Simulation summary

Ac2NiSi in Amm2 by r²SCAN => net magnetic moment μ 0.0 μ_B/atom
W4Al in R-3m by r²SCAN => net magnetic moment μ 0.0 μ_B/atom
Ni2WVB2 in Cm by r²SCAN => net magnetic moment μ 0.0 μ_B/atom
AlMg2O2N in I4/mmm by r²SCAN => net magnetic moment μ 0.0 μ_B/atom
Sn15In32MoTe16 in P-4 by r²SCAN+rVV10 => net magnetic moment μ 0.0 μ_B/atom
SnBeZnSiN4 in Pc by r²SCAN => net magnetic moment μ 0.0 μ_B/atom
AlW2B2 in P4/mbm by r²SCAN => net magnetic moment μ 0.0 μ_B/atom
Bi2Ga6Ir8Ba in P4/mmm by r²SCAN => net magnetic moment μ 0.0 μ_B/atom
α-GaLiO2 by r²SCAN => net magnetic moment μ 0.0 μ_B/atom
SbIF2 in Pmn21 by r²SCAN+rVV10 => net magnetic moment μ 0.0 μ_B/atom
AlCdKP2 in P2/m by r²SCAN => net magnetic moment μ 0.0 μ_B/atom
CsTa3Te3 in P21/m by r²SCAN+rVV10 => net magnetic moment μ 0.0 μ_B/atom
Tl2Pt in P63/mmc by r²SCAN => net magnetic moment μ 0.0 μ_B/atom
IrBa3O6 in P21/c by r²SCAN => net magnetic moment μ 0.0 μ_B/atom
Ba18NiHf8O36 in I4/mmm by r²SCAN+U => net magnetic moment μ 0.0 μ_B/atom
CuGeAsS in Pca21 by r²SCAN => net magnetic moment μ 0.0 μ_B/atom
GaNaSe2 in I4/mcm by r²SCAN => net magnetic moment μ 0.0 μ_B/atom
hP6-WB2 by r²SCAN => net magnetic moment μ 0.0 μ_B/atom
Hf3Ge2B4 in P-3m1 by r²SCAN => net magnetic moment μ 0.0 μ_B/atom
ordered Hf0.5Ti0.5O2 in C2/c by r²SCAN => net magnetic moment μ 0.0 μ_B/atom
PtPd2Rh4 in R3m by r²SCAN (remark: the magnetic order is undecided) => net magnetic moment μ 0.0 μ_B/atom
Ca2O3 in P2/c by r²SCAN+rVV10 => net magnetic moment μ 0.0 μ_B/atom
TiCoNaO4 in P21/m by r²SCAN => net magnetic moment μ 0.0 μ_B/atom
Rh6Cu2KO12 in C2/m by r²SCAN (remark: the magnetic order is undecided) => net magnetic moment μ 0.1 μ_B/atom
GaCo35Y11CeB24 in Cm by r²SCAN (remark: the magnetic order is undecided) => net magnetic moment μ 0.0 μ_B/atom
Zr4LiO4N2 in P2/m by r²SCAN => net magnetic moment μ 0.0 μ_B/atom
IrCaO3 in Pnma by r²SCAN (remark: the magnetic order is undecided) => net magnetic moment μ 0.0 μ_B/atom; vs lab value: IrCaO3 (Cmcm): saturation moment per atom 0.008 μB (polycrystal, 5 K, SQUID magnetometry)
Bi3Ag in Imm2 by r²SCAN+rVV10 => net magnetic moment μ 0.0 μ_B/atom
Ca3SnBr8 in R-3m by r²SCAN+rVV10 => net magnetic moment μ 0.0 μ_B/atom
Zn3N2 in Ia-3 by r²SCAN => net magnetic moment μ 0.0 μ_B/atom
LiZn2GaO4 in Pmn21 by r²SCAN => net magnetic moment μ 0.0 μ_B/atom
Mo6AlMg2BiO24 in Pc by r²SCAN => net magnetic moment μ 0.0 μ_B/atom